{"formula": "W3NbAl2N2", "sg": "P3m1", "xc": "PBEsol", "cell volume per atom [Å3/atom]": 12.9}
{"formula": "K5HCl4", "sg": "R-3m", "xc": "HSE06", "cell volume per atom [Å3/atom]": 30.4}
{"formula": "MgBe3Se4", "sg": "P-43m", "xc": "r2SCAN", "cell volume per atom [Å3/atom]": 19.4}
{"formula": "SnSc6Te10", "sg": "R-3m", "case": "under biaxial strain of +1.5% in the (0001) plane", "xc": "HSE06+D3", "cell volume per atom [Å3/atom]": 31.1}
{"formula": "BiInS3", "sg": "R3m", "xc": "r2SCAN+D4", "cell volume per atom [Å3/atom]": 24.4}
{"formula": "Pd3Au2Al", "sg": "Cmmm", "xc": "PBEsol", "cell volume per atom [Å3/atom]": 15.2}
{"formula": "Fe4IrPdGe2", "sg": "P-4m2", "xc": "HSE03", "remark": "doubtful: it relaxed to a cell whose proportions differ from the given one's by over 8%", "cell volume per atom [Å3/atom]": 13.3}
{"formula": "Ba2FePtO6", "sg": "Fm-3m", "case": "under biaxial strain of +0.8% in the (110) plane", "xc": "r2SCAN", "cell volume per atom [Å3/atom]": 13.2}
{"formula": "LaLuSi2", "sg": "Amm2", "xc": "HSEsol", "cell volume per atom [Å3/atom]": 22.5}
{"formula": "Rb2CoF4", "sg": "I4/mmm", "case": "-2% [110] uniaxial strain", "xc": "r2SCAN", "cell volume per atom [Å3/atom]": 16.4}
{"formula": "Ca2Ti2SnO8", "sg": "C2/m", "case": "-3% [001] uniaxial strain", "xc": "HSE06", "cell volume per atom [Å3/atom]": 12.7}
{"formula": "Ce2PdGe", "sg": "P21/m", "xc": "PBEsol", "cell volume per atom [Å3/atom]": 23.1}
{"formula": "Zn4Se2STe", "sg": "I-42m", "xc": "PET-OMat-S (machine-learned potential)", "cell volume per atom [Å3/atom]": 24.1}
{"formula": "W2RuPd2Si4", "sg": "P3m1", "xc": "r2SCAN", "cell volume per atom [Å3/atom]": 16.4}
{"formula": "TiS", "sg": "P-6m2", "case": "at 4 GPa", "xc": "GFN1-xTB (tight binding)", "cell volume per atom [Å3/atom]": 15.1, "experiment": "TiS (R-3m) at ambient pressure: volume = 14.86 Å³/atom (diffraction)"}
{"formula": "LaRuN2", "sg": "P3121", "xc": "PBEsol", "cell volume per atom [Å3/atom]": 14.7}
{"formula": "Pt2NiAl3", "sg": "P-4m2", "xc": "PET-OMat-S (machine-learned potential)", "cell volume per atom [Å3/atom]": 16.8}
{"formula": "Rb2PbSn2Se4", "sg": "C2/m", "xc": "HSE06", "cell volume per atom [Å3/atom]": 33.3}
{"formula": "MgCd4S3Se2", "sg": "R3m", "xc": "PET-OMAD-S (machine-learned potential)", "cell volume per atom [Å3/atom]": 25.7}
{"formula": "Ca3Au2AgTl3", "sg": "P-62m", "case": "under biaxial strain of -1.5% in the (0001) plane", "xc": "PBEsol", "cell volume per atom [Å3/atom]": 23.5}
{"formula": "Pb2Cd2SnSe5", "sg": "R3m", "case": "R3m ordering, 25% unlike pairs", "xc": "PBEsol", "cell volume per atom [Å3/atom]": 25.5}
{"formula": "Fe4CoIn2", "sg": "R-3m", "case": "+0.75% uniaxial strain along [0001]", "xc": "PBEsol", "cell volume per atom [Å3/atom]": 13.4}
{"formula": "CdPb4S5", "sg": "I4/mmm", "case": "-2% [100] uniaxial strain", "xc": "r2SCAN", "cell volume per atom [Å3/atom]": 25.5}
{"formula": "CaMgV4O10", "sg": "Amm2", "xc": "MACE-MPA-0 (machine-learned potential)", "cell volume per atom [Å3/atom]": 14.1}